DFT results

PBE run on wurtzite InAs (P63mc), (10-10) surface, 3.7 Å film finished: CBM depth below vacuum = 3.54 eV; vs experiment: InAs (F-43m): electron affinity 4.9 eV
PBE+D3(BJ) run on SSeSn (Cm), two-dimensional crystal, 2 layers (remark: doubtful) finished: CBM depth below vacuum = 5.19 eV